First-principles data

Crystal & Space group & System & Functional & Remark & Result & experiment \\
\hline
W2Se3S & - & sheet, +2% uniaxial strain along a shortest lattice vector & WC & - & ionisation energy 5.43 eV & - \\
Er4Co3Ga16 & P4/mmm & - & PBE & - & atomic volume 17.4 Å³/atom & - \\
cubic ZnS & - & -1.6% axial strain in the [001] direction & PBEsol & - & directionally averaged hole effective mass (harmonic mean) 0.352 m_0; strain-induced change in total energy 0.952 meV per atom; σ$_{uniaxial}$ (tensile > 0) -0.892 GPa & unstrained ZnS (zincblende, F-43m): hole mass = 0.59 m_e (300 K) \\
GeSb$_2$Te$_4$ & - & free-standing 2D crystal & WC & without LO-TO splitting & highest optical phonon frequency at Γ 178 1/cm & - \\
NaCu$_3$S$_2$ & C2/m, monoclinic & - & PBEsol & without LO-TO splitting & highest optical phonon frequency at Γ 327 1/cm & - \\
CuNi$_3$Al$_4$ & P4/mmm, tetragonal & - & optB88-vdW & - & electronic density of states near the Fermi level (within about 0.2 eV) 0.314 states/eV per atom & - \\
ZrNCl & R-3m & - & PBE+D3(BJ) & - & cell length a 3.602 Å; c-axis length 27.53 Å; density 4.533 g/cc; avg. NN distance r$_{NN}$ 2.335 Å; d$_{min}$(N–first shell) 2.128 Å; distance from nitrogen to the furthest atom in its first coordination sphere 2.169 Å & a = 3.605, c = 27.672 Å (single crystal, single-crystal X-ray diffraction) \\
Sm$_2$NiPtO$_6$ & P2$_1$/c, monoclinic & - & PBE+U & - & atomic volume 12.2 Å³/atom & - \\
CoAuAl & P3m1, trigonal & - & PBEsol & - & net magnetic moment μ 0.30 μ_B/atom & - \\
SnGeO4 & Cmmm & +3% biaxial strain in the (001) plane & PBEsol & - & computed minimum direct band gap 0.720 eV & - \\
BiGeSbTe₄ & - & 2D sheet & WC & doubtful & ionisation energy 4.64 eV & - \\
cubic perovskite CsCdCl$_3$ & - & (001) in-plane biaxial strain of -3% & BLYP & - & atomic volume 31.3 Å³/atom & unstrained CsCdCl3 (Pm-3m): volume = 28.12 Å³/atom (diffraction) \\
Al$_2$Ir & I4/mcm, tetragonal & using the Al$_2$Cu cell parameters & PBEsol & - & electronic density of states near the Fermi level (within about 0.4 eV) 0.661 states/eV per atom; largest on-site spin moment 0.000 μ_B; spin polarisation in the vicinity of the Fermi level -1.42 % & - \\
rock-salt TiN & - & uniaxially strained by +1.5% along [110], zero transverse strain & LDA & - & frequency of the lowest Γ-point optical mode (negative values denote imaginary frequencies) 526.5 1/cm & - \\
ZrSn3S8 & R-3m & -0.75% biaxial strain in the (0001) plane & PBE & - & frequency of the lowest Γ-point optical mode (negative values denote imaginary frequencies) -26.35 1/cm & - \\
SrF$_2$ & Pnma, orthorhombic & - & HSE06@PBE & - & computed minimum direct band gap 9.107 eV & - \\